Crystal & Space group & Case & lab value & Functional & Remark & Result \\
\hline
AuPb & P63/mmc & - & - & DFT (PBEsol) & - & density of states within about 0.2 eV of the Fermi level 0.331 states/eV per atom; mean Fermi velocity 11.85 10⁵ m/s; shear modulus (Hill average) 17.51 GPa; Young's modulus (Hill average) 48.68 GPa; elastic constant C11 85.65 GPa; elastic constant C12 67.39 GPa \\
Mn5Pt4Au & P4/mmm & - & - & HSE12s & not the ground state & density of states within about 0.2 eV of the Fermi level 0.231 states/eV per atom; largest spin moment on one atom 4.549 μB \\
Mn6GaGe & P4/mmm & -2% biaxial strain in the (100) plane & - & r2SCAN meta-GGA & - & density of states within about 0.2 eV of the Fermi level 0.594 states/eV per atom; spin polarisation near the Fermi level -22.04 %; largest spin moment on one atom 3.759 μB; energy relative to the unstrained cell 5.455 meV/atom; mean in-plane stress, positive in tension -3.474 GPa \\
TmMn2Ge2 & I4/mmm & - & ordered moment = 6.63 μB (polycrystal, for Tm, 2 K, neutron powder diffraction) & HSE06 hybrid DFT & - & density of states within about 0.2 eV of the Fermi level 0.371 states/eV per atom; spin polarisation near the Fermi level -30.97 %; largest spin moment on one atom 3.601 μB \\
La3ScPt4 & P4/mmm & keeping the Ca3ScPt4 lattice & - & DFT (PBEsol) & doubtful & density of states within about 0.2 eV of the Fermi level 0.701 states/eV per atom \\
Ag5Ga3 & C2/m & - & - & DFT (PBEsol) & - & density of states within about 0.2 eV of the Fermi level 0.270 states/eV per atom \\
TaPt2S2Se4 & P3m1 & under uniaxial strain of -1% in the [11-20] direction & - & r2SCAN+D3(BJ) & - & density of states within about 0.2 eV of the Fermi level 0.256 states/eV per atom; energy relative to the unstrained cell 0.826 meV/atom; uniaxial stress, positive in tension -1.243 GPa \\
Mn2RuAuSb2 & P-4m2 & - & - & DFT (PBEsol) & - & density of states within about 0.2 eV of the Fermi level 0.504 states/eV per atom; spin polarisation near the Fermi level 56.86 %; largest spin moment on one atom 3.582 μB \\
HfRh2P2 & P-3m1 & - & - & r2SCAN meta-GGA & - & density of states within about 0.2 eV of the Fermi level 0.432 states/eV per atom \\
HfFeCo4 & F-43m & - & - & HSE06 hybrid DFT & - & density of states within about 0.2 eV of the Fermi level 0.368 states/eV per atom; spin polarisation near the Fermi level 0.08 %; largest spin moment on one atom 3.293 μB \\
GdNiSi & I41md & - & - & DFT (PBEsol) & - & density of states within about 0.2 eV of the Fermi level 0.740 states/eV per atom; spin polarisation near the Fermi level 8.07 %; largest spin moment on one atom 6.971 μB \\
SrCu2GeO4 & I-42m & - & - & r2SCAN meta-GGA & - & density of states within about 0.2 eV of the Fermi level 0.109 states/eV per atom \\
A15 Nb3Ir & - & under uniaxial strain of -0.5% in the [111] direction & - & DFT (PBEsol) & - & density of states within about 0.2 eV of the Fermi level 0.676 states/eV per atom; energy relative to the unstrained cell 0.328 meV/atom; uniaxial stress, positive in tension -1.148 GPa \\
TaGeW2Si2 & Amm2 & P = 15 GPa & - & HSE06 hybrid DFT & - & density of states within about 0.2 eV of the Fermi level 0.427 states/eV per atom \\
InGa3BBi5 & R3m & - & - & MGGAC & - & density of states within about 0.2 eV of the Fermi level 0.074 states/eV per atom \\
MoFeIr2 & P4/mmm & - & - & DFT (PBEsol) & - & density of states within about 0.2 eV of the Fermi level 0.752 states/eV per atom; mean Fermi velocity 4.019 10⁵ m/s \\
Pd2AuTe6 & P-31m & - & - & r2SCAN+rVV10 & - & density of states within about 0.2 eV of the Fermi level 0.496 states/eV per atom \\
Ti6CuP2 & P-62m & - & - & r2SCAN meta-GGA & - & density of states within about 0.2 eV of the Fermi level 0.749 states/eV per atom; shear modulus (Hill average) 93.50 GPa; Young's modulus (Hill average) 233.5 GPa; elastic constant C11 289.7 GPa; elastic constant C12 101.0 GPa; elastic constant C13 99.18 GPa \\
CrRu5Si4 & P4/mmm & - & - & DFT-LDA & not the ground state & density of states within about 0.2 eV of the Fermi level 0.440 states/eV per atom; largest spin moment on one atom 0.000 μB \\
O & I4/mmm & - & - & rev-vdW-DF2 & - & density of states within about 0.2 eV of the Fermi level 0.406 states/eV per atom; mean Fermi velocity 5.362 10⁵ m/s \\
FePd2Ni6 & C2/m & - & - & r2SCAN meta-GGA & - & density of states within about 0.2 eV of the Fermi level 0.832 states/eV per atom; spin polarisation near the Fermi level -70.09 %; largest spin moment on one atom 3.201 μB \\
In2CO & R-3m & (0001) biaxial strain, ε = -0.8% & - & DFT (PBEsol) & - & density of states within about 0.2 eV of the Fermi level 0.135 states/eV per atom; energy relative to the unstrained cell 1.701 meV/atom; mean in-plane stress, positive in tension -2.116 GPa \\
Au4AgCuAl2 & R-3m & applied [11-20]–[1-100] shear of +4.5% & - & DFT-LDA & - & density of states within about 0.2 eV of the Fermi level 0.258 states/eV per atom \\
V2WAl & P42/mmc & - & - & r2SCAN meta-GGA & - & density of states within about 0.2 eV of the Fermi level 1.010 states/eV per atom \\
Ta6W & C2/m & (010) biaxial strain, ε = +1.5% & - & r2SCAN meta-GGA & - & density of states within about 0.2 eV of the Fermi level 1.090 states/eV per atom; energy relative to the unstrained cell 6.283 meV/atom; mean in-plane stress, positive in tension 3.764 GPa \\
Pd4Ag5 & Immm & keeping the Pd4Cu5 lattice & - & HLE17 & - & density of states within about 0.2 eV of the Fermi level 0.209 states/eV per atom \\
Cd6Si2NF & Fm-3m & keeping the Ca6Si2NF lattice & - & DFT (PBEsol) & - & density of states within about 0.2 eV of the Fermi level 0.437 states/eV per atom \\
Ca2CuO3 & Immm & P = 5 GPa & - & PBEsol+U & - & density of states within about 0.2 eV of the Fermi level 0.114 states/eV per atom \\
Ti2TaV3C4 & P-3m1 & - & - & optB86b-vdW & - & density of states within about 0.2 eV of the Fermi level 0.539 states/eV per atom; spin polarisation near the Fermi level 4.96 %; largest spin moment on one atom 0.640 μB \\
Ta5Nb2 & I4/mmm & (001) biaxial strain, ε∥ = -4.5%, ε⊥ = 0 & - & DFT (PBEsol) & - & density of states within about 0.2 eV of the Fermi level 1.231 states/eV per atom; energy relative to the unstrained cell 112.5 meV/atom; mean in-plane stress, positive in tension -24.66 GPa \\
AlMo8 & I4/mmm & - & - & r2SCAN meta-GGA & - & density of states within about 0.2 eV of the Fermi level 0.532 states/eV per atom; shear modulus (Hill average) 113.0 GPa; Young's modulus (Hill average) 294.3 GPa; elastic constant C11 411.6 GPa; elastic constant C12 160.6 GPa; elastic constant C13 157.4 GPa \\
CoTi2Si2 & C2/m & - & - & TM & - & density of states within about 0.2 eV of the Fermi level 0.757 states/eV per atom \\